{"formula": "ordered GaSbSe1.5Te1.5", "sg": "P2/m", "xc": "vdW-DF3-opt1", "ΔEf [eV/atom]": -0.2}
{"formula": "Cu6InO8", "sg": "Fm-3m", "xc": "vdW-DF3-opt1", "DOS near EF (about ±0.4 eV) [states/eV per atom]": 0.448}
{"formula": "GdSn", "sg": "Pm-3m", "xc": "DFT (r2SCAN)", "mean atomic volume [Å³ per atom]": 28}
{"formula": "C8H10N2", "sg": "P21/c", "xc": "r2SCAN+rVV10", "mean atomic volume [Å³ per atom]": 8, "observed": "volume 9.35 Å³/atom (295 K, diffraction)"}
{"formula": "BaTiO3", "sg": "I4/m", "xc": "MS0", "calculated energy band gap [eV]": 3.0, "observed": "BaTiO3 (tetragonal, P4mm): band gap 3.3 eV"}
{"formula": "C4H10N2S4", "sg": "P2_1/c", "xc": "r2SCAN+D3(BJ)", "shortest H–X distance (X in the first shell) [Å]": 1.022, "longest H–neighbour distance in the first coordination sphere [Å]": 1.086}
{"formula": "Y2ReRu2", "sg": "Immm", "xc": "DFT-PBEsol", "DOS near EF (about ±0.2 eV) [states/eV per atom]": 0.668, "polycrystalline shear modulus in the Voigt-Reuss-Hill approximation [GPa]": 45.16, "VRH-averaged elastic modulus E [GPa]": 123.3, "ν_VRH": 0.365, "polycrystalline longitudinal sound velocity [km/s]": 4.715, "transverse wave speed cT in a polycrystalline solid [km/s]": 2.173}
{"formula": "Fe5CoPd2Ni2", "sg": "P4/mmm", "case": "biaxially strained by -1% in the (001) plane", "xc": "DFT (r2SCAN)", "DOS near EF (about ±0.2 eV) [states/eV per atom]": 0.614, "degree of spin polarisation around EF [%]": -56.00, "maximum site-projected spin moment [μB]": 3.220, "strain energy per atom [meV per atom]": 1.198, "mean in-plane normal stress in the tension-positive convention [GPa]": -1.700}